DFT results

compound, symmetry, case, method, remark, result, experimental value
Ag2CdSnSTe3, No. 9, -, HSE06 hybrid DFT, -, V/N 32 Å3/atom, -
SrRuTeO6, No. 149, "(0001) biaxial strain, ε = -1.5%", DFT (PBEsol), -, largest local magnetic moment (spin contribution) 1.223 Bohr magnetons; strain energy per atom 5.434 meV per atom; mean in-plane stress (negative in compression) -4.140 GPa, -
ZrTi2Pt2NiGe3, No. 1, "P1 ordering, 56% unlike pairs", r2SCAN+rVV10, doubtful: it includes the strain energy of another functional's geometry, total energy with respect to the Cm-ordered phase -3.007 meV per atom, -
RbCuCaS2, No. 67, -, DD-r2SCANH, -, computed energy gap 4.4 eV, -
Ca4CdSn2, No. 166, at 2 GPa, r2SCAN meta-GGA, -, computed energy gap 0.0 eV, -
Ag2CdGeSSe3, No. 1, -, HSE06 hybrid DFT, -, computed energy gap 1.0 eV, -
cubic LaAlO3, No. 221, -, HSE06 hybrid DFT, -, V/N 11 Å3/atom, volume 11.08 Å³/atom (diffraction)
Co6Cu3AlIn2, No. 12, -, DFT (PBEsol), -, V/N 12 Å3/atom, -
InGaSbAs, No. 8, at 1.5 GPa, DFT (PBEsol), -, V/N 28 Å3/atom, -
Mg3Y2LuN3O3, No. 12, lattice parameters set to Mg3LuSc2N3O3 values, DFT (PBEsol), doubtful, hole eff. mass (directional harmonic avg.) 0.209 mₑ, -
Ti5Pb, No. 65, "(001) biaxial strain, ε = -0.5%", EAM (force field), doubtful: it relaxed to a cell whose proportions differ from the given one's by over 8%, V/N 21 Å3/atom, -
CoSe2, No. 12, at 3 GPa, r2SCAN meta-GGA, -, V/N 17 Å3/atom, CoSe2 (Pa-3) at ambient pressure: volume 16.76 Å³/atom (diffraction)
Fe5Mn3, I4/mmm, -, BLYP, -, net magnetization 1.8 Bohr magnetons per atom, -
InSc3O6, No. 8, -, DFT (PBEsol), without LO-TO splitting, top zone-centre optical mode 658 1/cm, -
Ti7Ni6, R-3m, +0.75% biaxial strain in the (0001) plane, PET-OMat-S (machine-learned potential), -, strain energy per atom 1.376 meV per atom; mean in-plane stress (negative in compression) 2.095 GPa, -
ZrGa2F8, No. 12, lattice parameters set to TiGa2F8 values, HSE06 hybrid DFT, -, computed direct band gap 5.314 eV; hole eff. mass (directional harmonic avg.) 1.826 mₑ, -
Ti3Ni4Ge4, No. 71, -, DFT (PBEsol), -, V/N 14 Å3/atom, -
Pb3Cd3S2Se4, P-3m1, -, DFT (PBEsol), -, crystal density 7.650 g/cm^3; mean nearest-neighbour distance 2.869 Å; cell parameter a 4.092 Å; cell parameter along the c axis 20.04 Å; mean distance d_avg of the 6 nearest atoms from the Cd site 2.832 Å, -
CClF3, Cmc21, at 2 GPa, HSE12, -, computed energy gap 9.3 eV, -
MnAl6Ge2, No. 189, -, DFT-LDA, -, density of electronic states g(E) within roughly 0.2 eV on either side of the Fermi level 0.380 states/eV per atom, -
Mg5BeNiO8, No. 71, -, DFT (PBEsol), -, V/N 9 Å3/atom, -
ZrMo2O8, No. 164, uniaxial [1-100] strain of -1%, rev-vdW-DF2, doubtful: it relaxed to a cell whose proportions differ from the given one's by over 8%, CBM effective mass 1.04 mₑ, -
RhNiPd4, No. 38, -, r2SCAN meta-GGA, -, density of electronic states g(E) within roughly 0.2 eV on either side of the Fermi level 0.937 states/eV per atom; spin polarization P close to the Fermi level -60.46 %; largest local magnetic moment (spin contribution) 1.307 Bohr magnetons, -
wolframite InTaO4, P2/c, -1% biaxial strain in the (010) plane, r2SCAN meta-GGA, -, onset energy of strong light absorption (abs. coeff. 10/μm) 4.769 eV; power reflection coefficient at 589 nm 13.83 %; index of refraction n for 589 nm light 2.184; optical extinction coefficient at a wavelength of 589 nm 0.000; index of refraction n for 193 nm light 2.289; optical extinction coefficient at a wavelength of 193 nm 1.413, -